Formula & Space group & Case & lab value & Functional & Remark & Result \\
\hline
gallium(II) sulfide (GaS) & Pnnm, #58 & - & GaS (P63/mmc): electronic permittivity 7.2 (in the basal plane, at 295 K, by far-infrared transmission, on a single crystal), refractive index 2.715 (at 633 nm) & AM05 & - & mean electronic relative permittivity 6.939; long-wavelength refractive index (mean over directions) 2.634 \\
As4GaIn4Sb & I-4m2, #119 & +0.75% equibiaxial strain in (001) & - & PBEsol & without LO-TO splitting & top optical phonon 230 cm-1 \\
As4Ga5In2Sb3 & R3m, #160 & - & - & r²SCAN & - & volume 27.0 Å³/atom \\
S4TeZn5 & R3m, #160 & pressurized to 1.5 GPa & - & HSE06 & - & lowest optical phonon at the zone centre (negative if imaginary) 37.38 cm⁻¹ \\
Br6In2KY & R3, #146 & - & - & HISS+SOC & - & calculated band gap 4.40 eV \\
Ir2Si & P-62m & - & - & PET-OMat-S (machine-learned potential) & - & volume 14.3 Å³/atom \\
C2N2TiZr7 & Imm2, #44 & - & - & OFR2 & - & volume 16.0 Å³/atom \\
Pd2Zn3Zr & P4mm, #99 & - & - & rVV10 & doubtful: it includes the strain energy of another functional's geometry & energy of formation -0.39 eV/atom \\
B2CLaRh2 & I4/mmm, #139 & constrained to the LaRh2B2N lattice & - & r²SCAN & - & lowest optical phonon at the zone centre (negative if imaginary) 113.9 cm⁻¹ \\
Pt2Se6Sn & R-3, #148 & - & - & rVV10 & doubtful: it relaxed to a cell whose proportions differ from the given one's by over 8% & elastic constant C33 29.34 GPa; elastic constant C44 18.58 GPa; Poisson's ratio (Hill average) 0.260 \\
Br6IrLiRb2 & P-3m1, #164 & - & - & HSE06 & - & lowest optical phonon at the zone centre (negative if imaginary) 16.91 cm⁻¹ \\
BrCdClH4O2 & Cm, #8 & constrained to the MgH4O2BrCl lattice & - & PBEsol & - & calculated band gap 3.31 eV \\
Ge3Si & I-42d, #122 & - & - & PBEsol & - & volume 22.0 Å³/atom \\
Hf2Zr3Cu & P4/mmm & - & - & HSE12s+SOC & - & calculated band gap 0.00 eV \\
AlIn2N4Sc & R-3m, #166 & +1.2% equibiaxial strain in (0001) & - & vdW-DF-cx & - & calculated smallest direct gap 1.547 eV \\
Li2BaSe2 & P-3m1 & - & - & WC & - & calculated smallest direct gap 2.741 eV \\
alpha-aluminum fluoride & - & - & formation enthalpy -1504.1 kJ/mol (hexagonal, 298 K) & r²SCAN & - & energy of formation -3.90 eV/atom \\
KNa3S2 & P-4m2, #115 & - & - & PBEsol & - & shear modulus (Hill average) 11.07 GPa; Young's modulus (Hill average) 29.09 GPa; elastic constant C11 43.70 GPa; elastic constant C12 19.57 GPa; elastic constant C13 15.03 GPa \\
Cu2ZnSiS2Se2 & Fmm2 & - & - & r²SCAN+D3(BJ)-ATM & - & mean electron mass 0.19 m_e \\
CdCN2 & R-3m & - & - & HSE06 & - & calculated band gap 3.44 eV \\
Ga4AlP3Sb2 & R3m & - & - & LDA & - & calculated band gap 0.00 eV \\
TaInSe2 & P-6m2 & - & - & LDA & - & density of states within about 0.2 eV of the Fermi level 0.358 states/eV per atom; mean Fermi velocity 4.632 10⁵ m/s \\
KLiZnO2 & P3m1 & - & - & PBEsol+D3 & - & calculated smallest direct gap 1.896 eV \\
Ni3Y2Zn & R-3m, #166 & - & - & PBEsol & - & volume 15.5 Å³/atom \\